HSE predicts that MoW<sub>3</sub>S<sub>8</sub> (No. 160) (under biaxial strain of -0.75% in the (0001) plane) has a calculated direct gap E<sub>g</sub>,dir of 2.130 eV. Experimentally, Mo0.25W0.75S2 (alloy, P63/mmc) has an optical gap of 1.9 eV (1 layer, reflectance contrast at room temperature). GGA-PBE gives lithium niobate (No. 127) a calculated direct gap E<sub>g</sub>,dir of 2.130 eV. Experiment gives LiNbO3 (R3c) a smallest direct gap of 4.3 eV (single crystal, 298 K, direct transition). GW (G₀W₀@PBE) predicts that bismuth telluride (No. 166) (+1% equibiaxial strain in (0001), other strain components zero) has a calculated direct gap E<sub>g</sub>,dir of 0.445 eV. Experiment gives unstrained Bi2Te3 (R-3m) a smallest direct gap of 0.18 eV. r²SCAN predicts that rock-salt cesium chloride (No. 225) has a calculated direct gap E<sub>g</sub>,dir of 5.518 eV. As measured, CsCl (Pm-3m) has a band gap of 8.2 eV. HSE predicts that wurtzite aluminum arsenide has a calculated direct gap E<sub>g</sub>,dir of 2.546 eV. Experimentally, AlAs (F-43m) has a smallest direct gap of 3.13 eV. PBEsol0 predicts that Ga<sub>4</sub>Te<sub>2</sub>SeS (No. 156) (+2.4% equibiaxial strain in (0001), other strain components zero) (remark: doubtful: the step to a band edge, which was taken from another method's bands, may not hold here) has a calculated direct gap E<sub>g</sub>,dir of 1.003 eV. vdW-DF-C09 gives willemite-II Si3N4 (I-43d) a calculated direct gap E<sub>g</sub>,dir of 4.054 eV. Experimentally, Si3N4 (γ, spinel, Fd-3m) has a band gap of 5.05 eV. PBE0 gives wurtzite indium phosphide (No. 186) a calculated direct gap E<sub>g</sub>,dir of 1.918 eV. In experiments on InP (P63mc), the band gap is 1.42 eV (nanostructure, 300 K, photoluminescence). PBEsol+D3 gives MgSnO<sub>2</sub> (No. 99) (pressurized to 2 GPa) a calculated direct gap E<sub>g</sub>,dir of 1.488 eV. GGA-PBEsol gives Cs<sub>2</sub>Sn<sub>2</sub>Br<sub>3</sub>I<sub>3</sub> (No. 65) (-1% strain applied along the [100] axis) (remark: doubtful: the gap is so narrow that the bands may be crossed or inverted) a calculated direct gap E<sub>g</sub>,dir of 0.043 eV. Measurements on unstrained Cs2Sn2Br3I3 (alloy, Pm-3m) find a band gap of 1.56 eV (diffuse reflectance). LDA predicts that beryllium fluoride (No. 180) has a calculated direct gap E<sub>g</sub>,dir of 7.896 eV. r²SCAN predicts that Hf<sub>2</sub>TiO<sub>6</sub> (No. 164) (pressurized to 20 GPa) has a calculated direct gap E<sub>g</sub>,dir of 2.527 eV. LDA predicts that 2H-tungsten diselenide has a calculated direct gap E<sub>g</sub>,dir of 1.387 eV. Experimentally, it has a smallest direct gap of 1.78 eV (2H, single crystal, 117 K, A exciton series limit, n = 2 to 5, thickness above 200 nm, exciton absorption series). GW (G₀W₀@PBE) gives InAlSb2 (P3m1) (+1.5% uniaxial strain along [11-20]) a calculated direct gap E<sub>g</sub>,dir of 0.832 eV. GW (G₀W₀@PBE) gives KNaHI (P4mm) a calculated direct gap E<sub>g</sub>,dir of 5.953 eV. GGA-PBE predicts that ScSi<sub>2</sub>TaO<sub>8</sub> (No. 119) (under biaxial strain of -0.75% in the (110) plane) has a calculated direct gap E<sub>g</sub>,dir of 3.998 eV. LDA predicts that InGaSe<sub>2</sub> (No. 160) has a calculated direct gap E<sub>g</sub>,dir of 0.262 eV. HSE06@PBE predicts that Li<sub>2</sub>Mg<sub>2</sub>CS (No. 99) has a calculated direct gap E<sub>g</sub>,dir of 2.072 eV. HSE predicts that PbCdSeTe (R3m) (-1.5% biaxial strain in the (0001) plane) has a calculated direct gap E<sub>g</sub>,dir of 1.290 eV. GW (G₀W₀@PBE) gives Zn<sub>3</sub>SeTe<sub>2</sub> (No. 156) a calculated direct gap E<sub>g</sub>,dir of 1.047 eV. GW (G₀W₀@PBE) predicts that sodium thioantimonate (No. 217) (+2% strain applied along the [111] axis) has a calculated direct gap E<sub>g</sub>,dir of 3.384 eV. GW (G₀W₀@PBE) predicts that indium fluoride (No. 221) (at the lattice parameters of ScF<sub>3</sub>) has a calculated direct gap E<sub>g</sub>,dir of 9.316 eV. As measured, unstrained InF3 (R-3c) has a band gap of 8.2 eV. GLLB-SC gives W<sub>2</sub>MoS<sub>3</sub>Se<sub>3</sub> (No. 8) (under biaxial strain of -0.75% in the (001) plane) a calculated direct gap E<sub>g</sub>,dir of 1.917 eV. GW (G₀W₀@LDA) gives wurtzite aluminum antimonide (No. 186) a calculated direct gap E<sub>g</sub>,dir of 1.268 eV. In the lab, AlSb (F-43m) shows a smallest direct gap of 2.22 eV (single crystal, 300 K, p-type, electroreflectance).